First-principles data

When Cu incorporated on the Zr sublattice (Cu_Zr) in HfZrO4 (hafnium zirconate) (P-4m2) (1/4 substitution) is calculated with DFT-PBE, the calculated largest Eg near the Fermi energy is 3.264 eV and the calculated HOMO-LUMO energy gap ΔEHL is 0.317 eV.

We ran DFT (LDA) on B substituting for C in Na2CO3 (C2/m) (12.5% B) and found that its calculated largest Eg near the Fermi energy is 3.783 eV and its calculated HOMO-LUMO energy gap ΔEHL is 0.076 eV.

When S incorporated on the N sublattice (S_N) (site 2 of 4) in α-trisilicon tetranitride (P31c) (1/16 substitution) is calculated with DFT-PBE (remark: doubtful: the moment doesn't fit the electron count, so bands are partly filled on this k-mesh), the calculated largest Eg near the Fermi energy is 2.760 eV and the calculated HOMO-LUMO energy gap ΔEHL is 0.000 eV. In experiments on undoped Si3N4 (P31c), the optical gap is 5.6 eV (powder, diffuse reflectance edge).

When a freestanding sheet of P (elemental phosphorus) is calculated with DFT-PBEsol, the calculated largest Eg near the Fermi energy is 1.879 eV and the calculated HOMO-LUMO energy gap ΔEHL is 1.879 eV.

When zinc-blende gallium mononitride (F-43m) is calculated with PBE0, the calculated largest Eg near the Fermi energy is 3.722 eV and the calculated HOMO-LUMO energy gap ΔEHL is 3.722 eV. When GaN (F-43m) is measured, the band gap is 3.3 eV (cubic).

When Cs incorporated on the Rb sublattice (Cs_Rb) in vacancy-ordered double perovskite rubidium hexabromotellurate(IV) (Fm-3m) (1/8 substitution) is calculated with HSE06@PBE, the calculated largest Eg near the Fermi energy is 2.663 eV and the calculated HOMO-LUMO energy gap ΔEHL is 2.663 eV. Experiment gives undoped Rb2TeBr6 (Fm-3m) an optical gap of 2.0 eV (300 K, diffuse reflectance).

We ran mBJ on In substituting for Sn in SnSi5 (C2/m) (16.7% In) and found that its calculated largest Eg near the Fermi energy is 0.255 eV and its calculated HOMO-LUMO energy gap ΔEHL is 0.000 eV.

We ran DFT-HSE06 on lithium niobite (LiNbO2) and found that its calculated largest Eg near the Fermi energy is 2.460 eV and its calculated HOMO-LUMO energy gap ΔEHL is 2.460 eV.